Calculated properties

Task: estimate the PBE result for the (110) rock-salt tin(II) telluride surface (film 6.8 angstroms in thickness).
Answer: work function 4.4 eV
In experiments on SnTe (cubic, Fm-3m), the work function is 5.4 eV (298 K).

Q: What does PBE+D3(BJ) give for a sheet of PtS2 (P-3m1) (1 layer) (remark: without LO-TO splitting)?
A: The top optical phonon is 330 cm⁻¹.

Task: estimate the PBE result for a (111) slab of TiH$_2$ (titanium hydride) (~10 Å thick, outermost H replaced by Cl).
Answer: density of states within about 0.2 eV of the Fermi level 0.504 states/eV per atom

Q: What does HSEsol give for a sheet of BiSbS3 (C2/m) (2 layers)?
A: The computed smallest direct gap is 1.342 eV.

Task: estimate the PET-MAD-S 1.6 (machine-learned potential) result for the Y$_{\mathrm{La}}$ defect in cubic intermetallic LaIn$_3$ (Pm$\bar{3}$m, No. 221) (1 out of 8).
Answer: substitution energy 0.3 eV

Task: estimate the r2SCAN+D3(BJ) result for an isolated sheet of monoclinic Bi$_2$Sb$_2$SeTe$_5$ (Pm, No. 6) (N = 2 layers).
Answer: mean electron mass 0.11 electron masses

Q: What does PBE+D3(BJ) give for the Mg$_{\mathrm{Zn}}$ defect in tetragonal CdZnO$_2$ (cadmium zinc oxide) (P$\bar{4}$m2, No. 115) (1 out of 8) (remark: doubtful: it includes the strain energy of another functional's geometry)?
A: The substitution energy is -2.3 eV.

Q: What does LDA give for Mg substituting for In in InAuSb2 (R3m) (1 in 7)?
A: The density of states within about 0.4 eV of the Fermi level is 0.656 states/eV per atom.

Task: estimate the LDA result for the v$_{\mathrm{O}}^{×}$ defect (next to 2 Ti and 1 V) in orthorhombic TiVO$_4$ (titanium vanadium oxide) (Cmmm, No. 65) (vs. pure elements, 24 atoms/cell) (remark: doubtful: it includes the strain energy of another functional's geometry).
Answer: defect formation energy 5.0 eV

Task: estimate the MS2 result for the (111) facet of diamond (carbon) (14.4 Å thick hydrogen-passivated film).
Answer: ionization potential 3.7 eV

Task: estimate the HSE06 result for SnSi3 (Fmm2).
Answer: computed band gap 0.6 eV

Q: What does PBEsol give for the (10$\bar{1}$0) wurtzite indium antimonide surface (P6$_3$mc, No. 186) (film 15.9 angstroms in thickness)?
A: The ionization potential is 4.5 eV.
Measurements on InSb (F-43m) find an ionisation energy of 4.77 eV.

Task: estimate the rVV10 result for the V$_{\mathrm{P}}^{×}$ defect in rhombohedral NaPF$_6$ (sodium hexafluorophosphate) (R$\bar{3}$, No. 148) (32 atoms/cell).
Answer: net spin moment of the cell 5 μB and largest spin moment on one atom 0.740 μB

Task: estimate the r²SCAN result for orthorhombic intermetallic CoAgSn$_2$ (Pmn2$_1$, No. 31).
Answer: density of states within about 0.2 eV of the Fermi level 0.536 states/eV per atom

Task: estimate the r2SCAN+rVV10 result for rhombohedral CuCrS$_2$ (copper chromium disulfide) (R3m, No. 160).
Answer: largest spin moment on one atom 2.741 μB
In experiments on CuCrS2 (R3m), the ordered moment is 2.37 μB (for Cr, by neutron diffraction).

Q: What does r²SCAN give for tetragonal Ba$_2$AlNbO$_6$ (barium aluminum niobate) (P4/mmm, No. 123)?
A: The lattice constant a is 4.012 Å, the lattice constant c is 7.998 Å, the density is 6.328 g/cm³, the mean distance to the nearest neighbour is 2.134 Å and the mean distance from Ba to its 12 nearest neighbours is 2.839 Å.